{"compound": "K2TlGdI6", "space_group": "R3", "method": "r2SCAN+rVV10", "remark": "without LO-TO splitting", "highest-frequency Γ mode without LO–TO splitting [cm^-1]": 132}
{"compound": "zircon-type ScAsO4", "space_group": "I41/amd", "method": "r2SCAN", "remark": "without LO-TO splitting", "highest-frequency Γ mode without LO–TO splitting [cm^-1]": 910}
{"compound": "Zn3SeS2", "space_group": "Cc", "method": "r2SCANh", "remark": "without LO-TO splitting", "highest-frequency Γ mode without LO–TO splitting [cm^-1]": 329}
{"compound": "Fe5(PO4)4", "space_group": "P-1", "method": "r2SCAN+U", "remark": "without LO-TO splitting", "highest-frequency Γ mode without LO–TO splitting [cm^-1]": 1175}
{"compound": "sodium gallate", "space_group": "R-3m", "method": "r2SCANh", "remark": "without LO-TO splitting", "highest-frequency Γ mode without LO–TO splitting [cm^-1]": 593}
{"compound": "hexagonal barium titanate", "space_group": "P6_3/mmc", "method": "r2SCANh", "remark": "without LO-TO splitting", "highest-frequency Γ mode without LO–TO splitting [cm^-1]": 793, "experimental value": "BaTiO3 (P4mm): highest zone-centre phonon = 515 cm⁻¹ (single crystal, Raman)"}
{"compound": "SrZnV2O7", "space_group": "P2_1/c", "method": "r2SCAN+U", "remark": "without LO-TO splitting", "highest-frequency Γ mode without LO–TO splitting [cm^-1]": 996}
{"compound": "V2SiO4", "space_group": "Fd-3m", "method": "r2SCAN+U", "remark": "without LO-TO splitting", "highest-frequency Γ mode without LO–TO splitting [cm^-1]": 860}
{"compound": "BaAg(SO4)2", "space_group": "C2/m", "method": "r2SCAN", "remark": "without LO-TO splitting", "highest-frequency Γ mode without LO–TO splitting [cm^-1]": 1222}
{"compound": "LiV2O5", "space_group": "Pmn2_1", "method": "r2SCAN+U", "remark": "without LO-TO splitting", "highest-frequency Γ mode without LO–TO splitting [cm^-1]": 1027, "experimental value": "LiV2O5 (orthorhombic layered, Pnma): highest zone-centre phonon = 1006 cm⁻¹ (single crystal, 300 K, infrared reflectivity)"}
{"compound": "Ag2S3", "space_group": "Fdd2", "method": "HSE06", "remark": "without LO-TO splitting", "highest-frequency Γ mode without LO–TO splitting [cm^-1]": 487}
{"compound": "Mg3BiSb", "space_group": "P3m1", "method": "r2SCAN+rVV10", "remark": "without LO-TO splitting", "highest-frequency Γ mode without LO–TO splitting [cm^-1]": 249}
{"compound": "Li11ZrSb5", "space_group": "Cm", "method": "r2SCAN", "remark": "without LO-TO splitting", "highest-frequency Γ mode without LO–TO splitting [cm^-1]": 412}
{"compound": "Sc2In4O9", "space_group": "P-3c1", "method": "r2SCAN", "remark": "without LO-TO splitting", "highest-frequency Γ mode without LO–TO splitting [cm^-1]": 643}
{"compound": "Sr2BeSi2O7", "space_group": "P-42_1m", "method": "r2SCAN", "remark": "without LO-TO splitting", "highest-frequency Γ mode without LO–TO splitting [cm^-1]": 994}
{"compound": "stannite-type copper magnesium tin sulfide", "method": "r2SCAN+rVV10", "remark": "without LO-TO splitting", "highest-frequency Γ mode without LO–TO splitting [cm^-1]": 375}